| Compound | Space group | Case | measured | Functional | Remark | Result |
|---|---|---|---|---|---|---|
| trigonal HfTiS₄ | P3̄m1 | - | - | LDA | doubtful: the gap is so narrow that the bands may be crossed or inverted | theoretical E_g^dir 0.263 eV |
| triclinic C₆H₁₆O₁₄ | P1̄ | at 8 GPa | - | HSE06+D3 | - | theoretical E_g^dir 7.764 eV |
| ScAl2GaN4 | Cmmm | - | - | LDA (VWN) | - | theoretical E_g^dir 2.166 eV |
| monoclinic Ag₂HgSiS₃Se | Cm | - | - | M11 | - | theoretical E_g^dir 5.880 eV |
| triclinic C₆H₁₆Al₂Cl₄N₂ | P1̄ | - | - | HSE06+D3 | - | theoretical E_g^dir 7.236 eV |
| Cs2PtI6 | Fm-3m | -0.75% biaxial strain in the (111) plane | unstrained Cs2PtI6 (Fm-3m): optical gap = 1.3 eV (powder, UV-vis-NIR with integrating sphere) | GGA-PBEsol | - | theoretical E_g^dir 0.366 eV |
| orthorhombic AuAlO₂ | Pna2₁ | on the lattice of AgAlO2 | - | HSE06 | - | theoretical E_g^dir 2.396 eV |
| Be2Sn2P3Bi | C2 | - | - | r²SCAN | - | theoretical E_g^dir 0.599 eV |
| monoclinic InAl₃P₂SbAs | Cm | +1% biaxial strain in the (100) plane | - | MN12-SX | - | theoretical E_g^dir 1.299 eV |
| In2Al4As5P | P3m1 | - | - | HSE06 | - | theoretical E_g^dir 1.466 eV |
| monoclinic RbTaP₂O₈ | C2/m | +0.5% uniaxial strain along [001] | - | HSE06 | - | theoretical E_g^dir 5.125 eV |
| orthorhombic BaPb₂Te₂Se | Immm | on the lattice of SrPb2Te2Se | - | AK13 | - | theoretical E_g^dir 1.945 eV |
| orthorhombic Li₂HgGeS₂Se₂ | Fmm2 | - | - | HSE06 | - | theoretical E_g^dir 2.146 eV |
| monoclinic W₂S₃Se | Cm | +2.4% biaxial strain in the (100) plane | - | GW (G0W0@PBEsol) | - | theoretical E_g^dir 1.965 eV |
| Sc2O3 | P63mc | at 12 GPa | Sc2O3 (Ia-3) at ambient pressure: band gap = 6.0 eV (approximate) | B1WC | - | theoretical E_g^dir 3.199 eV; median photon energy of the optical transitions 8.703 eV |
| CaZn2O3 | Immm | at 20 GPa | - | HSE06 | - | theoretical E_g^dir 4.133 eV |
| CTe2 | R-3c | - | - | DD-RSH-CAM | - | theoretical E_g^dir 2.056 eV |
| rhombohedral KAg₂PCl₆ | R3 | +2% biaxial strain in the (0001) plane | - | r2SCAN50 | - | theoretical E_g^dir 6.839 eV |
| ZrSnSSe3 | Cm | +0.8% biaxial strain in the (100) plane | - | HISS | doubtful | theoretical E_g^dir 0.958 eV |
| triclinic SnSiGeO₆ | P1 | +2.4% biaxial strain in the (010) plane, other dimensions held | - | HSE06@PBE | - | theoretical E_g^dir 4.952 eV |
| trigonal BaPb₂Te₃ | P3̄m1 | +1% biaxial strain in the (0001) plane | - | DD-r2SCANH | - | theoretical E_g^dir 1.815 eV; median photon energy of the optical transitions 3.446 eV |
| zinc silicate-V | - | +1.5% biaxial strain in the (001) plane | unstrained Zn2SiO4 (willemite, R-3): band gap = 5.4 eV | HLE16 | - | theoretical E_g^dir 3.859 eV |
| orthorhombic CdZnSe₂ | Pna2₁ | on the lattice of CdZnS2 | unstrained CdZnSe2 (alloy, F-43m): band gap = 2.1 eV (experimental value quoted from Adachi's 2009 compilation) | PBE0 | - | theoretical E_g^dir 3.050 eV |
| rhombohedral In₂Al₅P₅Sb₂ | R3m | -1.5% uniaxial strain along [11-20] | - | HSE06 | - | theoretical E_g^dir 1.101 eV; ΔE vs. the undeformed cell 1.898 meV atom⁻¹; σ (uniaxial, tension positive) -1.643 GPa |
| monoclinic Ca₅S₄Se | C2/m | +1.5% shear strain between [001] and [010] | - | r²SCAN | - | theoretical E_g^dir 3.135 eV |
| C16H10HgN4S4 | C2 | -0.8% biaxial strain in the (001) plane | - | HSE06+D3 | - | theoretical E_g^dir 3.561 eV |
| trigonal Sr₂CdZnO₂Se₂ | P3m1 | - | - | vdW-DF-cx | - | theoretical E_g^dir 1.516 eV |
| tetragonal Zr₄Pd₄In₂BiSb | I4̄ | +1.5% biaxial strain in the (001) plane, other dimensions held | - | HSE06 | - | theoretical E_g^dir 0.604 eV; ΔE vs. the undeformed cell 7.738 meV atom⁻¹; average in-plane stress (tensile positive) 3.913 GPa |
| monoclinic Hf₂SnSiO₈ | P2/m | - | - | LDA | - | theoretical E_g^dir 2.209 eV |
| trigonal Rb₃ClBr₂ | P3̄m1 | - | - | GGA-PBEsol | - | theoretical E_g^dir 4.322 eV |
| tetragonal Ba₂TeSe₂ | I4/mmm | - | - | HSE06 | - | theoretical E_g^dir 2.375 eV; median photon energy of the optical transitions 4.984 eV |
| CsLaSn2O6 | P4/mmm | -1.5% uniaxial strain along [001] | - | PBEsol+D3(BJ) | - | theoretical E_g^dir 1.462 eV |